Ca3La2Sb3O14 (C2/m, monoclinic) by DFT (r2SCAN) => computed energy band gap 0.00 eV
AgAu2TaTe4 (P-42m, tetragonal) by hybrid DFT (HSE06) => computed energy band gap 1.65 eV
PtVO4 (I4_1md, tetragonal) by hybrid DFT (HSE06) => computed energy band gap 2.10 eV
SrTh13RuS13 (Cmcm, orthorhombic) by r²SCAN+rVV10 => computed energy band gap 0.00 eV
Ag2Hg2SiSe3S2 (C2, monoclinic) by G0W0 with spin-orbit coupling => computed energy band gap 1.22 eV
Ni2Pt (Amm2) by DFT (r2SCAN) => computed energy band gap 0.00 eV
orthorhombic antiperovskite Ba3GeO by r²SCAN+rVV10 => computed energy band gap 0.43 eV [experiment: band gap = 0.58 eV (orthorhombic inverse perovskite, ceramic, 300 K, diffuse reflectance)]
Ba3SrRu2O9 (P6_3/mmc, hexagonal) by hybrid DFT (HSE06) => computed energy band gap 2.63 eV